[PBEsol] kotulskite (palladium monotelluride) (P6₃/mmc), +1.5% biaxial strain in the (0001) plane: resistivity at 300 K = 21.7 μΩ cm [observed: unstrained PdTe (NiAs-type hexagonal, P63/mmc): resistivity = 61.7 μΩ cm (single crystal, 300 K, four-probe resistivity)]
[PBEsol] PdHf₂ (I4/mmm), on the lattice of Hf2Au: resistivity at 300 K = 31.2 μΩ cm
[PBEsol] H-phase Ti₂CS: resistivity at 300 K = 14.8 μΩ cm [observed: resistivity = 52 μΩ cm (MAX phase, 300 K, residual resistivity ratio 2.3)]
[r²SCAN] B2 IrAl (Pm-3m): resistivity at 300 K = 3.3 μΩ cm
[r²SCAN] NiAs-type nickel antimonide, +3% uniaxial strain along [0001]: resistivity at 300 K = 8.6 μΩ cm
[r²SCAN] lithium (Im3̄m), -4.5% biaxial strain in the (001) plane: resistivity at 300 K = 9.6 μΩ cm [observed: unstrained Li (Im-3m): resistivity = 8.5 μΩ cm (273 K, ideal part, residual resistivity excluded)]
[PBEsol] TaHfC₂ (P4/nmm), on the lattice of HfZrC2: resistivity at 300 K = 48.5 μΩ cm
[PBEsol] NbTaN2 (P-3m1): resistivity at 300 K = 16.9 μΩ cm
[r²SCAN] AlB2-type YB2 (P6/mmm): resistivity at 300 K = 14.6 μΩ cm [observed: resistivity = 39 μΩ cm (298 K)]
[PBEsol] B19 IrW, +1.5% biaxial strain in the (001) plane, other dimensions held: resistivity at 300 K = 12.2 μΩ cm
[r²SCAN] lanthanum hexaboride (Pm3̄m), -2.4% biaxial strain in the (001) plane: resistivity at 300 K = 5.8 μΩ cm [observed: unstrained LaB6 (CaB6 type, Pm-3m): resistivity = 15 μΩ cm]
[PBEsol] AlB2-type titanium diboride (P6/mmm): resistivity at 300 K = 6.4 μΩ cm [observed: resistivity = 6.6 μΩ cm (single crystal, 298 K, four-point ac impedance)]
[PBEsol] NaCl-type yttrium monosulfide (remark: doubtful): resistivity at 300 K = 19.6 μΩ cm
[PBEsol] NiCoW₂ (Pmmm): resistivity at 300 K = 11.7 μΩ cm
[PBEsol] alpha-titanium (P6₃/mmc), -3.6% biaxial strain in the (0001) plane: resistivity at 300 K = 50.3 μΩ cm [observed: unstrained Ti (P63/mmc): resistivity = 42 μΩ cm (bulk)]
[r²SCAN] D022 titanium trialuminide, at 9 GPa: resistivity at 300 K = 7.8 μΩ cm [observed: TiAl3 (I4/mmm): resistivity = 20 μΩ cm (film, approximate value)]
[PBEsol] CaF2-type cobalt disilicide, +0.75% uniaxial strain along [001]: resistivity at 300 K = 9.2 μΩ cm [observed: unstrained CoSi2 (fluorite, Fm-3m): resistivity = 15 μΩ cm (298 K, approximate)]
[r²SCAN] CdBa (Pm3̄m): resistivity at 300 K = 26.1 μΩ cm
[r²SCAN] hexagonal close-packed magnesium (remark: doubtful): resistivity at 300 K = 4.2 μΩ cm [observed: resistivity = 4.4 μΩ cm (bulk value)]
[r²SCAN] D022 niobium trialuminide, +2% uniaxial strain along [110] (remark: doubtful): resistivity at 300 K = 24.8 μΩ cm
[PBEsol] L11 CuPt, +4.5% uniaxial strain along [0001], other dimensions held: resistivity at 300 K = 3.8 μΩ cm
[r²SCAN] ZnBa (Pm3̄m): resistivity at 300 K = 27.4 μΩ cm
[r²SCAN] TiRu (Pm3̄m), on the lattice of RuAl: resistivity at 300 K = 4.0 μΩ cm
[PBEsol] B2 YAu (Pm3̄m) (remark: doubtful): resistivity at 300 K = 29.1 μΩ cm
[PBEsol] AlB2-type NbB2 (P6/mmm) (remark: doubtful): resistivity at 300 K = 8.6 μΩ cm [observed: resistivity = 12 μΩ cm (295 K, handbook value)]
[r²SCAN] TiTaN (P3m1), on the lattice of TiWN: resistivity at 300 K = 16.1 μΩ cm
[r²SCAN] CuRu (P6̄m2): resistivity at 300 K = 16.0 μΩ cm
[r²SCAN] α-zirconium, at 6 GPa: resistivity at 300 K = 41.3 μΩ cm [observed: Zr (P63/mmc) at ambient pressure: resistivity = 41 μΩ cm (293 K, soft)]
[PBEsol] In₂Au (Fm3̄m), +1% uniaxial strain along [001]: resistivity at 300 K = 7.8 μΩ cm [observed: unstrained In2Au (Fm-3m): resistivity = 6.3 μΩ cm (273 K)]
[PBEsol] α-tantalum, -1% biaxial strain in the (001) plane: resistivity at 300 K = 12.2 μΩ cm [observed: unstrained Ta (Im-3m): resistivity = 13.5 μΩ cm (bulk)]
[r²SCAN] cubic Laves phase Rh₂La: resistivity at 300 K = 28.6 μΩ cm
[PBEsol] HfTaZr₂N₄ (P6̄m2), on the lattice of Zr2TaNbN4: resistivity at 300 K = 27.6 μΩ cm